InSbS3 (Cmc2_1), constrained to the InSbSe3 lattice / HSE06+D3 / computed band-gap energy: 1.26 eV
C12H36Cl12O6S6Tc3 (P-1) / rVV10 / computed band-gap energy: 1.23 eV
MgTe (P63/mmc), at 4 GPa / vdW-DF2 / computed band-gap energy: 0.62 eV [experiment: MgTe (F-43m) at ambient pressure: band gap = 3.67 eV (2 K)]
TiTa5NiPt (Pmm2) / BEEF-vdW / computed band-gap energy: 0.00 eV
L11 PtCu (R-3m), biaxial ε∥ = -1.6%, (10-10) plane / PBEsol / computed band-gap energy: 0.00 eV
ZrScTi2Ni8Ga4 (I4/mmm) / PBEsol / computed band-gap energy: 0.00 eV
Ru2Co3Pd2 (C2/m) / PBEsol+DMFT / computed band-gap energy: 0.00 eV
Cd3Zn3Se5Te (P3m1), +1.6% biaxial strain in the (0001) plane / WC / computed band-gap energy: 0.50 eV
HfTa3V4 (P4/mmm) / TPSS / computed band-gap energy: 0.00 eV
PbAu2SiSe4 (I222) / HSE06 / computed band-gap energy: 2.18 eV
MnFe2Al3 (P4/mmm) / PBEsol / computed band-gap energy: 0.00 eV
87R-silicon carbide, ε = +1.5% along [1-100], all other strain components zero / r2SCAN+D3(BJ) / computed band-gap energy: 2.27 eV [experiment: unstrained SiC (6H, P63mc): band gap = 2.9 eV (298 K)]
LaHfNO2 (I2_12_12_1), under an applied pressure of 2.5 GPa / HSE06@PBE / computed band-gap energy: 3.69 eV [experiment: LaHfNO2 (Pnma) at ambient pressure: band gap = 3.35 eV]
monoclinic aluminum niobate / DD-PBE0 / computed band-gap energy: 6.05 eV
TiMnO4 (P2_1/c) / r²SCAN / computed band-gap energy: 1.04 eV
ZnHg4SeTe4 (Imm2) / SOGGA / computed band-gap energy: 0.00 eV
Nb (Im-3m), -0.8% biaxial strain in the (110) plane / HSE06 / computed band-gap energy: 0.00 eV [experiment: unstrained Nb (Im-3m): band gap = 0 eV (a metal, no gap)]
YTaO4 (yttrium tantalate) (Cmc2_1), under uniaxial strain of +3% in the [001] direction / DD-r2SCANH / computed band-gap energy: 5.78 eV [experiment: YTaO4 (P2/c): optical gap = 5.1 eV (at an unstated temperature, from absorption and luminescence, on a powder)]
SrSn2Te3 (P-3m1) / OFR2 / computed band-gap energy: 0.75 eV
SrLaCu2Ge12 (I4/mmm), -0.5% biaxial strain in the (100) plane / r²SCAN / computed band-gap energy: 0.00 eV
MnAgIn2Te4 (I-42m), biaxial ε∥ = +1.5%, (001) plane / HSE06 / computed band-gap energy: 0.00 eV
Hf4O5 (I4/m) / HSE06 / computed band-gap energy: 0.00 eV
CH7Ga3O (P-1), -1.2% biaxial strain in the (010) plane / rVV10 / computed band-gap energy: 2.60 eV
TiGeO4 (I-4), biaxial ε∥ = +0.75%, (001) plane / DD-RSH-CAM / computed band-gap energy: 9.42 eV